DFT results

r2SCAN meta-GGA predicts that GeF3 [Pm-3m] has a V/N of 15.4 Å3/atom.
r²SCAN+rVV10 gives SrCN2 [#62] a V/N of 16.7 Å3/atom. As measured, SrCN2 (R-3m) has a volume of 17.12 Å³/atom (293 K, diffraction).
r2SCAN meta-GGA gives TaNb5InSb [#99] a V/N of 18.9 Å3/atom.
r2SCAN meta-GGA gives Th2NiB10 [#55] a V/N of 10.2 Å3/atom. In experiments on it, the volume is 10.15 Å³/atom (diffraction).
r²SCAN+rVV10 predicts that ZnGaSbTe [#160] has a V/N of 28.3 Å3/atom.
r²SCANh gives Sr6PbFe4O10Br4Cl2 [P-4m2] a V/N of 19.2 Å3/atom.
r2SCAN meta-GGA gives ScHf2Ta4Nb8 [#139] a V/N of 19.0 Å3/atom.
r²SCAN+D4 gives HfGeSe3 [#160] a V/N of 25.6 Å3/atom.
r²SCAN+rVV10 predicts that Sc6O4Se5 [C2/m] has a V/N of 17.4 Å3/atom.
HSEsol gives CsZn2AlTe4 [#13] a V/N of 38.0 Å3/atom.
r2SCAN meta-GGA predicts that AgCu2AlGeS5 [#9] has a V/N of 19.4 Å3/atom.
r2SCAN meta-GGA gives Mn4Fe3 [#191] a V/N of 13.1 Å3/atom.
PBE0 gives CaTa2O6 [#147] a V/N of 13.4 Å3/atom. In the lab, CaTa2O6 (Pnma) shows a volume of 12.41 Å³/atom (diffraction).
r2SCAN meta-GGA predicts that Hf4Si3AsTe4 [#111] has a V/N of 23.4 Å3/atom.
r2SCAN meta-GGA gives TlLaO3 [#185] a V/N of 16.6 Å3/atom.
r²SCAN+U gives GaCrVO4Cl [#2] a V/N of 13.0 Å3/atom.
r²SCAN+rVV10 gives YAlSeS2 [Pnma] a V/N of 20.2 Å3/atom.
r2SCAN meta-GGA predicts that Sr3Ti3O8 [#51] has a V/N of 12.8 Å3/atom.
r²SCAN+U predicts that CdNiO2 [R-3m] has a V/N of 11.0 Å3/atom.
DFT-LDA gives Sc3NiC4 [#71] a V/N of 10.6 Å3/atom.
r2SCAN meta-GGA gives Fe3Pd2 [#123] a V/N of 13.3 Å3/atom.
r²SCAN+rVV10 gives Tl2SeO3 [P-3] a V/N of 20.0 Å3/atom.
PBE0 predicts that TlEr2TaW2O12 [#15] has a V/N of 20.3 Å3/atom.
r2SCAN meta-GGA gives half-Heusler ZrIrAs [F-43m] a V/N of 19.1 Å3/atom.